Calculated properties

When Ru3IrSi4 (Pm) is calculated with MACE-MPA-0 (machine-learned potential), the cell volume per atom is 13.9 Å³/atom.
We ran GGA-PBE on K3CsCl4 (Pm-3m) (-1.6% biaxial strain in the (001) plane) and found that its cell volume per atom is 35.2 Å³/atom.
When Co3Fe (Cmmm) (-2.4% biaxial strain in the (001) plane) is calculated with MEAM (force field), the cell volume per atom is 11.0 Å³/atom.
When SiNbO4 (R-3m) is calculated with GGA-PBE, the cell volume per atom is 9.4 Å³/atom.
We ran GFN1-xTB (tight binding) on Ti8Li3O16 (P-4m2) (+1.5% uniaxial strain along [001]) and found that its cell volume per atom is 8.6 Å³/atom.
When In2Ga2AlAs5 (F222) (Imm2 order with 0% unlike pairs) is calculated with MACE-MPA-0 (machine-learned potential), the cell volume per atom is 25.9 Å³/atom.
We ran AM05 on bcc Mo and found that its cell volume per atom is 15.4 Å³/atom. When Mo (Im-3m) is measured, the volume is 15.58 Å³/atom (diffraction).
When Ag (Fm-3m) is calculated with r²SCAN, the cell volume per atom is 17.4 Å³/atom. Measurements on it find a volume of 17.06 Å³/atom (diffraction).
When TiSi5C6 (P3m1) is calculated with GGA-PBE, the cell volume per atom is 10.9 Å³/atom.
When Mg5S2Se2Te (R3m) is calculated with PET-OMat-S (machine-learned potential), the cell volume per atom is 26.7 Å³/atom.
When ReTaSi (Ima2) (+0.5% biaxial strain in the (100) plane) is calculated with PET-MAD-S 1.6 (machine-learned potential), the cell volume per atom is 14.9 Å³/atom.
When In5P3As2 (R3m) is calculated with PET-OMat-S (machine-learned potential), the cell volume per atom is 27.7 Å³/atom.
When In2PSb (R3m) (at 2 GPa) is calculated with GGA-PBEsol, the cell volume per atom is 28.6 Å³/atom.
When CdMgTe2 (P3m1) (+0.75% biaxial strain in the (0001) plane) is calculated with GGA-PBEsol, the cell volume per atom is 34.1 Å³/atom.
When CuCoFe2 (Cmcm) is calculated with PET-OMat-S (machine-learned potential), the cell volume per atom is 11.5 Å³/atom.
When BaSrGa8 (C2/m) (+2% uniaxial strain along [100]) is calculated with GGA-PBE, the cell volume per atom is 22.9 Å³/atom.
When RuFe (Pm-3m) is calculated with PET-OMat-S (machine-learned potential) (remark: not the ground state), the cell volume per atom is 13.0 Å³/atom.
We ran LDA on CoPdMn2 (Pmmm) (remark: not the ground state) and found that its cell volume per atom is 11.6 Å³/atom.
We ran PET-OMat-S (machine-learned potential) on La2WO6 (R-3) and found that its cell volume per atom is 20.8 Å³/atom. Experiment gives La2WO6 (Pmn21) a volume of 15.04 Å³/atom (298 K, diffraction).
When Zn3Mg2O5 (R3m) (at 1.5 GPa) is calculated with rigid-ion Morse (force field), the cell volume per atom is 11.7 Å³/atom.
When rutile HfO2 is calculated with revPBE, the cell volume per atom is 13.1 Å³/atom. As measured, HfO2 (P21/c) has a volume of 11.53 Å³/atom (diffraction).
When AlMoWTi (F-43m) is calculated with GGA-PBE, the cell volume per atom is 15.7 Å³/atom.
When FeLiN (P63mc) (+0.75% uniaxial strain along [0001]) is calculated with MACE-MPA-0 (machine-learned potential) (remark: doubtful: it relaxed to a cell whose proportions differ from the given one's by over 8%), the cell volume per atom is 10.5 Å³/atom.
We ran r²SCAN+rVV10 on PtCo2Nb (P4/mmm) and found that its cell volume per atom is 13.2 Å³/atom.
We ran PBE+D3 on AlCl3 (C2/m) (+1.5% biaxial strain in the (001) plane) and found that its cell volume per atom is 23.6 Å³/atom. As measured, unstrained AlCl3 (C2/m) has a volume of 22.09 Å³/atom (diffraction).
We ran MACE-MPA-0 (machine-learned potential) on Ti2HfSr3O9 (Cmmm) (-2% biaxial strain in the (001) plane) and found that its cell volume per atom is 12.6 Å³/atom.
We ran GGA-PBEsol on NiCO3 (R-3c) and found that its cell volume per atom is 8.7 Å³/atom. In the lab, it shows a volume of 8.98 Å³/atom (diffraction).
When diamond-cubic Ge is calculated with LDA, the cell volume per atom is 22.3 Å³/atom. In the lab, it shows a volume of 22.64 Å³/atom (298 K, diffraction).
When Si3Ge3N8 (R3) is calculated with GGA-PBEsol, the cell volume per atom is 10.4 Å³/atom.
When FeCdO2 (P4/mmm) (at 3 GPa) is calculated with GGA-PBEsol, the cell volume per atom is 11.2 Å³/atom.
When TaHf5N6 (P2/m) is calculated with r²SCAN, the cell volume per atom is 11.3 Å³/atom.
We ran SevenNet-0 (machine-learned potential) on stannite-type CoCu2SiS4 and found that its cell volume per atom is 17.7 Å³/atom. Experiment gives CoCu2SiS4 (I-42m) a volume of 17.87 Å³/atom (diffraction).